{"formula": "C₂SiTi", "sg": "P6₃mc, #186", "case": "(0001) biaxial strain, ε = +3%", "xc": "PBE", "length of lattice vector a [Å]": 3.334, "cell length c [Å]": 10.11, "calculated density [g/cm^3]": 3.414, "average nearest-neighbor distance [Å]": 1.937, "shortest center-to-vertex distance in the Ti coordination polyhedron [Å]": 2.002, "largest Ti–ligand distance in the first coordination shell [Å]": 2.124}
{"formula": "Sc2YN3", "sg": "Immm", "xc": "PBE", "volume per atom [Å³/atom]": 12.6}
{"formula": "In2Ga2P3Sb", "sg": "Amm2", "case": "on the lattice of In2Ga2As3Sb", "xc": "HSE06", "calculated Eg [eV]": 0.00}
{"formula": "CuGaOTe", "sg": "R3m, #160", "case": "under 2 GPa", "xc": "LDA", "remark": "doubtful", "average vF [10⁵ m/s]": 5.797}
{"formula": "Al4PAs3", "sg": "Pmm2", "case": "-1.6% biaxial strain in the (001) plane", "xc": "PBE", "reciprocal of the direction-averaged inverse hole effective mass [m₀]": 0.400}
{"formula": "Mo2CoS4", "sg": "C2/m", "case": "+2% biaxial strain in the (010) plane, other dimensions held", "xc": "PBE", "average nearest-neighbor distance [Å]": 2.361, "shortest center-to-vertex distance in the Co coordination polyhedron [Å]": 2.357, "largest Co–ligand distance in the first coordination shell [Å]": 2.360}
{"formula": "Ag₆AsPS₆", "sg": "R3, #146", "case": "-1.2% [0001] uniaxial strain", "xc": "r2SCAN", "volume per atom [Å³/atom]": 21.3}
{"formula": "ordered Cd₀.₅Zn₀.₅Br₂", "case": "freestanding sheet, fixed CdZnCl₄ cell", "xc": "PBE", "ionisation energy [eV]": 6.81}
{"formula": "t-O₂Zr", "case": "(110) biaxial strain, ε = -3.6%", "xc": "HSE06@PBE", "calculated Eg [eV]": 5.78, "experiment": "unstrained O2Zr (tetragonal, P42/nmc): band gap = 5.8 eV"}
{"formula": "CrAl3O6", "sg": "R3", "xc": "PBE", "remark": "doubtful: the k-points may have missed a band edge, or a crossing of bands", "effective mass of electrons [m₀]": 2.76}
{"formula": "ordered Hf₀.₂₅Zr₀.₅Ti₀.₂₅O₂", "sg": "P4̄2m, #111", "case": "-1.5% [001] uniaxial strain", "xc": "SevenNet-l3i5 (machine-learned potential)", "strain energy per atom [meV per atom]": 2.196, "stress along the uniaxial loading direction (positive for tension) [GPa]": -4.200}
{"formula": "orthorhombic GeS", "sg": "Pnma, #62", "xc": "rev-vdW-DF2", "volume per atom [Å³/atom]": 20.9, "experiment": "volume = 20.48 Å³/atom (diffraction)"}
{"formula": "AlO₆TiY₂", "sg": "P4/mmm, #123", "xc": "optB88-vdW", "electronic DOS in a window of about ±0.2 eV centered on the Fermi energy [states/eV per atom]": 0.355, "spin polarization P close to the Fermi level [%]": 40.39, "maximum local spin moment [μB]": 0.396}
{"formula": "BiSe₃", "sg": "P4/mmm, #123", "xc": "PBE+D3(BJ)", "volume per atom [Å³/atom]": 25.3}
{"formula": "CuO₄SnSr", "sg": "I4mm, #107", "xc": "PBEsol", "volume per atom [Å³/atom]": 12.5}
{"formula": "TiTa", "sg": "Cmmm", "case": "+3% biaxial strain in the (001) plane", "xc": "PBEsol", "length of lattice vector a [Å]": 3.325, "unit cell dimension b [Å]": 4.729, "cell length c [Å]": 4.416, "calculated density [g/cm^3]": 10.94, "average nearest-neighbor distance [Å]": 2.764, "shortest center-to-vertex distance in the Ti coordination polyhedron [Å]": 2.764}
{"formula": "S₅Ta₂", "sg": "Cmmm, #65", "case": "under 1.5 GPa", "xc": "LDA", "electronic DOS in a window of about ±0.2 eV centered on the Fermi energy [states/eV per atom]": 0.536}
{"formula": "Nb2TaGeO8", "sg": "Pmm2", "xc": "PBEsol", "remark": "doubtful: the average over energy may be far from the value at the Fermi level itself, and can even change the other way", "electronic DOS in a window of about ±0.4 eV centered on the Fermi energy [states/eV per atom]": 0.358}
{"formula": "BaHgFeAs2", "sg": "F222", "xc": "r2SCAN", "remark": "doubtful", "electronic DOS in a window of about ±0.4 eV centered on the Fermi energy [states/eV per atom]": 0.475}
{"formula": "FeO₆PtSr₂", "sg": "P4/mmm, #123", "xc": "PBE", "net magnetic moment μ [Bohr magnetons per atom]": 0.45}
{"formula": "ordered InGa₀.₅Al₀.₅S₃", "sg": "Cm, #8", "case": "(010) biaxial strain, ε = +3%", "xc": "PET-MAD-S 1.6 (machine-learned potential)", "volume per atom [Å³/atom]": 23.5}
{"formula": "ordered Y₃In₀.₅Ga₀.₅N₄", "sg": "C2/m, #12", "xc": "LDA", "ΔHf [eV per atom]": -1.59}
{"formula": "Pb3SO6", "sg": "P21/m", "xc": "r²SCAN+rVV10", "remark": "doubtful: it includes the strain energy of another functional's geometry", "ΔHf [eV per atom]": -1.58, "experiment": "formation enthalpy = -334.4 kcal/mol, or -1.45 eV/atom (298 K)"}
{"formula": "HfTi2IrSi4", "sg": "Pm", "case": "-3% biaxial strain in the (001) plane", "xc": "LAK", "electronic DOS in a window of about ±0.2 eV centered on the Fermi energy [states/eV per atom]": 0.422}